Simulation summary

Crystal, Symmetry, Case, Theory, Remark, Result, experimental value
TiSiN, I41md, -, PBE, -, volume 11.4 Å³/atom, -
InGa5Te5Se, -, "sheet, +1.5% biaxial strain in its plane", HSE06@PBE, -, theoretical smallest direct gap 1.845 eV, -
AuNiIn, P63/mmc, -, PBEsol, -, crystallographic density D_x 13.04 g/cm³; avg. NN distance r_NN 2.629 angstrom; lattice parameter along the a axis 4.451 angstrom; cell length c 5.497 angstrom; average distance from the Ni site to its 11 nearest neighbors 2.790 angstrom, -
Mg2Cd2SeTe3, Amm2, -, PBEsol, doubtful: it includes the strain energy of another functional's geometry, formation energy per atom -0.64 eV/atom, -
Cd7HgS8, Cm, +2% biaxial strain in the (010) plane, PBEsol, -, lattice parameter along the a axis 13.73 angstrom; b-axis lattice constant 8.085 angstrom; cell length c 7.303 angstrom; crystallographic density D_x 5.095 g/cm³; avg. NN distance r_NN 2.539 angstrom; shortest Hg–neighbor distance in the first coordination shell 2.561 angstrom, -
SnPbSi2O8, Imm2, -, PBEsol, -, volume 10.5 Å³/atom, -
Nb3Sn, Pm-3m, -, PET-MAD-S 1.6 (machine-learned potential), -, formation energy per atom -0.12 eV/atom, "NbSn0.3333 (alloy, Pm-3n): formation enthalpy -21.59 kJ/mol (298 K, Knudsen effusion mass spectrometry at high temperature)"
MgZnTe2, P3m1, -, PBEsol, doubtful, static k value 9.7, -
HfZrCl8, P2, -, MACE-MPA-0+D3(BJ) (machine-learned potential), -, volume 28.1 Å³/atom, -
gallium orthophosphate, I-4, -, PBE, -, relative energy vs. the C2221 polymorph -6.40 meV/atom, -
NiIn3, P63/mmc, -, PBEsol, doubtful, density of states within about 0.2 eV of the Fermi energy 0.450 states/eV per atom, -
FeGe2, Fmmm, +1% biaxial strain in the (001) plane, PBEsol, -, density of states within about 0.4 eV of the Fermi energy 0.455 states/eV per atom; maximum local spin moment 1.317 μ_B; E(ε) − E(0) 2.603 meV/atom; average in-plane stress (σ_xx + σ_yy)/2 (tensile > 0) 3.113 GPa, "unstrained FeGe2 (tetragonal Al2Cu type, I4/mcm): ordered moment 1.2 μB (for Fe)"